Formula & Symmetry & System & Method & Remark & Calculated band-gap energy [eV] & observed \\
\hline
HfTiO₂S₂ & Cmmm, no. 65 & - & PBE+U & - & 0.00 & - \\
BiSb₃Te₆ & - & two-dimensional crystal & HSE06@PBE & - & 1.16 & - \\
B19 MoIr & - & uniaxial strain ∥ [010]: -1% & r2SCAN meta-GGA & - & 0.00 & unstrained MoIr (Pmma): band gap = 0 eV (a metal, no gap) \\
NbRu3Al2 & P-3m1 & - & r2SCAN meta-GGA & - & 0.00 & - \\
LuGaO3 & P63/mmc & +2.25% shear strain between [0001] and [11-20] & DFT (PBE) & - & 2.21 & - \\
AgAlMo₂O₈ & P2, no. 3 & ε_biax = -4.5% in the (001) plane, all other strains zero & HSE06@PBE & - & 2.26 & - \\
Sn₂CSi₅ & Cmm2, no. 35 & 1 GPa & r2SCAN meta-GGA & - & 0.00 & - \\
Pb₂ZrHfO₆ & R3m, no. 160 & uniaxial strain ∥ [0001]: +0.8% & HSE06@PBE & - & 4.12 & - \\
TlSe-type thallium indium telluride & - & fixed TlInSe₂ cell & revTPSS & doubtful: the gap is so narrow that the bands may be crossed or inverted & 0.04 & unstrained TlInTe2 (I4/mcm): band gap = 0.86 eV (indirect) \\
Pb₂SnSe₃ & Immm, no. 71 & - & DFT-LDA & - & 0.00 & Pb2SnSe3 (alloy, Fm-3m): band gap = 0.1 eV (film, doped, 2 K, infrared Landau-level magneto-spectroscopy) \\
Ge₄Si₅C₅ & Cm, no. 8 & uniaxial strain ∥ [100]: -3.6% & DFT-LDA & - & 0.00 & - \\
NbTiN₂ & P4/mmm, no. 123 & - & rev-vdW-DF2 & - & 0.00 & - \\